Calculations on orthorhombic SrAgScSe$_{2}$S (Cmcm) with HSE yield a calculated band gap of 1.91 eV. With HSE, we obtain for orthorhombic CsPd$_{2}$F$_{5}$ (Imma) a calculated band gap of 2.63 eV. Calculations on monoclinic Ni$_{2}$F$_{5}$ (C2/m) with HSE yield a calculated band gap of 1.27 eV. Calculations on monoclinic CsKZn$_{2}$Cl$_{6}$ (C2/c) with HSE yield a calculated band gap of 5.80 eV. With r²SCAN+rVV10, we obtain for monoclinic Tl$_{2}$MgU$_{2}$Se$_{6}$ (C2/m) a calculated band gap of 0.00 eV. Calculations on PaSnN (P4/nmm) with HSE yield a calculated band gap of 0.00 eV. With r²SCAN, we obtain for rhombohedral Cu$_{3}$Mn$_{3}$Se$_{8}$ (R$\bar{3}$m) a calculated band gap of 0.00 eV. Calculations on monoclinic K$_{3}$BS$_{3}$ (P2$_{1}$/c) with r²SCAN+rVV10 yield a calculated band gap of 3.00 eV. Calculations on rhombohedral CaMn$_{3}$Cl$_{8}$ (R$\bar{3}$m) with HSE yield a calculated band gap of 4.92 eV. With HSE, we obtain for monoclinic RbLiBaCl$_{4}$ (P2$_{1}$/m) a calculated band gap of 6.39 eV. Calculations on hexagonal EuAuAs (P6$_{3}$/mmc) with HSE yield a calculated band gap of 0.00 eV. Experimentally, it has a band gap of 0 eV (metallic, no gap). Calculations on orthorhombic C$_{4}$H$_{2}$BrIN$_{2}$ (Pnma) with r²SCAN+rVV10 yield a calculated band gap of 3.06 eV. With HSE, we obtain for trigonal Cs$_{3}$ThU$_{2}$O$_{9}$ (P3m1) a calculated band gap of 3.00 eV. Calculations on monoclinic Pt$_{4}$BiP (C2/m) with HSE yield a calculated band gap of 0.00 eV. With HSE, we obtain for monoclinic Ag$_{5}$InF$_{8}$ (C2/m) a calculated band gap of 2.33 eV. Calculations on K2LiCoF6 (Immm) with HSE yield a calculated band gap of 4.03 eV.